Simulation summary

Mg3Al2Si3O12 (Ia-3d) / vdW-DF3-opt2 / formation energy: -3.05 eV/atom; vs measured: formation enthalpy -6286.5 kJ/mol (pyrope, 298 K)
CaAlSiN3 (Cc) / PBEsol / formation energy: -1.43 eV/atom
Cr2AlC MAX phase / r2SCAN+D3 / formation energy: -0.14 eV/atom
CeRhAs (Pnma, no. 62) / PBE / formation energy: -1.13 eV/atom
Eu2O2(SO4) (C2/c, no. 15) / optB86b-vdW / formation energy: -2.53 eV/atom
AuTeI (P21/c, no. 14) / PBE / formation energy: -0.14 eV/atom
RTP (RbTiO(PO4)) / HSE06 / formation energy: -2.73 eV/atom
α-PdSn2 / vdW-DF2 / formation energy: -0.21 eV/atom; vs measured: formation enthalpy -150 kJ/mol (at 300 K, by direct drop calorimetry)
Cs2PdSe8 (I41/acd) / r²SCAN / formation energy: -0.59 eV/atom
Al2Mo3O12 (P21/c) / PBE / formation energy: -2.31 eV/atom
CsSbSe2 (P21/c, no. 14) / r²SCAN / formation energy: -0.84 eV/atom
B2 YIr (Pm-3m) / revTPSS / formation energy: -0.69 eV/atom; vs measured: formation enthalpy -132 kJ/mol (powder, direct synthesis calorimetry at 1473 K)
Fe2(SeO3)3 (P63/m) / PBE+D3 (remark: D3 may have made this false) / formation energy: -0.95 eV/atom; vs measured: Fe2(SeO3)3 (phase not stated): formation enthalpy -1706.2 kJ/mol (298 K)
Bi3(TeO6)(BO3) (P63, no. 173) / r²SCAN / formation energy: -1.55 eV/atom
dolomite CaMg(CO3)2 (R-3, no. 148) / HSE06 / formation energy: -2.24 eV/atom; vs measured: formation enthalpy -2326.3 kJ/mol (298.15 K)
K2Mg(CO3)2 (R-3m, no. 166) / PBE+D3 / formation energy: -1.97 eV/atom
L21 Ru2TiGe / optB86b-vdW / formation energy: -0.70 eV/atom
cubic Laves phase LaRu2 / LDA / formation energy: -0.06 eV/atom
SnP2S6 (R3) / rVV10 / formation energy: -0.29 eV/atom
MnGeP2 (I-42d, no. 122) / revPBE+D3 (remark: D3 may have made this false) / formation energy: -0.17 eV/atom
SrSeO4 (P21/c, no. 14) / HSE06+D3 / formation energy: -1.83 eV/atom; vs measured: formation enthalpy -1143 kJ/mol, or -1.974 eV/atom (298 K)
Pb4FeSb6S14 (P21/c) / r²SCAN / formation energy: -0.44 eV/atom
CoP (Pnma, no. 62) / HSE06 / formation energy: -0.36 eV/atom; vs measured: formation enthalpy -30 kcal/mol (orthorhombic, 298 K)
Na7Co2O6 (C2/c, no. 15) / r2SCAN+U / formation energy: -1.45 eV/atom
barringerite (Fe2P) / LDA / formation energy: -0.54 eV/atom; vs measured: formation enthalpy -163 kJ/mol, or -0.563 eV/atom (298 K)
SrB4O7 (Pmn21, no. 31) / PBE+D3 / formation energy: -2.67 eV/atom; vs measured: formation enthalpy -3332.6 kJ/mol (orthorhombic, 298 K)
half-Heusler MnNiSb (F-43m, no. 216) / PBE / formation energy: -0.18 eV/atom
L10 NbIr / r2SCAN+rVV10, corrected for spin-orbit coupling / formation energy: -0.58 eV/atom
La4FeSb2S10 (Pbcm) / BLYP / formation energy: -1.40 eV/atom
CeB4 (P4/mbm, no. 127) / PBE+D3 / formation energy: -0.64 eV/atom
Rb2Cu2TiS4 (P42/mcm, no. 132) / vdW-DF3-opt2 / formation energy: -1.14 eV/atom
Ag3PO4 (P-43n, no. 218) / RPBE / formation energy: -0.96 eV/atom; vs measured: formation enthalpy -990 kJ/mol (cubic, 298 K)